DFT results

According to r2SCAN, Lu2IrAl3 (P6_3/mmc, #194) has a formation energy from the elements of -0.85 eV/atom.
At the HSE06 level, Cs16Lu5Al11O32 (P1, #1) shows a computed minimum direct energy gap of 5.22 eV, a density ρ of 5.20 g/cm³ and a decomposition energy (negative if stable) of 8 meV atom⁻¹.
When LaTe (Fm-3m) is measured, the band gap is 0 eV (NaCl type, a metal, no gap). At the r2SCAN level, rock-salt LaTe (Fm-3m, #225) shows a computed energy band gap of 0.00 eV.
Measurements on KBiP2S6 (P21) find an optical gap of 2.3 eV (give or take 0.1, at room temperature, by diffuse reflectance, on a powder). According to r2SCAN, KBiP2S6 (P2_1, #4) has a computed minimum direct energy gap of 2.59 eV.
According to r2SCAN+U, Pt2CrO6 (P4_2/mnm, #136) has an incompressibility of 251 GPa.
At the PBE level, SrCu4As2 (R-3m, #166) shows a formation energy from the elements of -0.35 eV/atom.
According to a study of an altermagnet's splitting in HSE06 (with r2SCAN+rVV10's k-mesh correction), Mn2TaAs2F3 (C2, #5) (remark: from a coarse k-mesh) has a mean AM spin splitting at the HSE06 level of 0.020 eV.
At the r2SCAN level, Ce2Mn2Cu6Al9 (R-3m, #166) shows a density ρ of 5.66 g/cm³, a crystal binding energy relative to isolated atoms of 4.03 eV/atom and a D(E_F) of 0.70 per eV per atom.
At the PBE level, NaGdMnF6 (P3, #143) shows a magnetization M of 0.00 μB/atom.
At the r2SCAN level, WReB (C2/m, #12) shows a cell volume per atom of 12.0 Å3/atom.
According to r2SCAN+D4, SiPNCl6 (C2/m) has a density ρ of 2.06 g/cm³ and a decomposition energy (negative if stable) of 116 meV atom⁻¹.
At the PBE+U level, CaMn6O10 (C2) shows a magnetization M of 0.94 μB/atom.
According to r2SCANh, FrAuO2 (Cmcm, #63) has a formation energy from the elements of -0.81 eV/atom.
At the r2SCAN+rVV10 level, Co4S15 (Pm, #6) shows a cell volume per atom of 18.9 Å3/atom.
At the HSE06 level, Tl3(SeO4)F (P-43m, #215) shows a magnetization M of 0.00 μB/atom.
At the r2SCAN+rVV10 with independent particles and HSE06's gap, at long wavelengths level, vacancy-ordered double perovskite Cs2HfBr6 (Fm-3m) (gap: HSE06, wavelength: 589, thickness: 500) shows an index of refraction n(λ → ∞) at the independent-particle level of 1.88 and a Δn(ω→0) in the IPA of 0.000.
According to r2SCAN+rVV10, RbKCrCl4 (P2_1, #4) has a magnetization M of 0.00 μB/atom.
According to r2SCAN, Li5ReN4 (Pmmn, #59) has a magnetization M of 0.00 μB/atom.
At the HSE06 level, SrCuAs (P6_3/mmc, #194) shows a cell volume per atom of 22.6 Å3/atom.
According to PET-OMAD, Reuss's bound at 300 K (on a structure that the potential relaxed and DFT didn't), CsWSbO6 (Ima2, #46) has a Reuss-averaged bulk modulus B_R at room temperature (ML potential) of 107 GPa.
At the PBE level, NdMg3 (R-3m) shows a formation energy from the elements of -0.08 eV/atom.
At the r2SCAN+U+rVV10 level, CsNiMoCl6 (P-6m2, #187) shows a magnetization M of 0.00 μB/atom.
At the r2SCAN level, Sc2NiIr5B (I4mm) shows a modulus of rigidity of 120.8 GPa and an elastic modulus of 311 GPa.
At the r2SCAN+rVV10 level, Sillén-type BaBiO2Br (Cmcm, #63) shows a density ρ of 6.71 g/cm³, a decomposition energy (negative if stable) of -76 meV atom⁻¹ and a crystal binding energy relative to isolated atoms of 4.58 eV/atom.